Calculations on GaIn₄P₂As₃ (space group R3m) with PET-MAD-S 1.6 (machine-learned potential) yield a formation energy of -0.38 eV/atom. Calculations on cubic aluminum antimonide with PW91 yield an atomic volume of 30.2 Å³/atom. In experiments on AlSb (F-43m), the volume is 28.86 Å³/atom (diffraction). Calculations on orthorhombic perovskite barium titanate (under an applied pressure of 9 GPa) with LDA yield a relative permittivity εr (electronic contribution, averaged over directions) of 6.317 and a mean long-wavelength refractive index of 2.514. As measured, BaTiO3 (P4mm) at ambient pressure has an electronic permittivity of 5.8 (from n squared). As measured, BaTiO3 (orthorhombic, Amm2) at ambient pressure has a refractive index of 2.395 (at 589 nm, least principal value). With r2SCAN, we obtain for the Ti-Ta-Ru compound TiTaRu₂ (space group Fm-3m) (remark: doubtful) an electronic density of states near the Fermi level (within about 0.2 eV) of 0.770 states/eV per atom.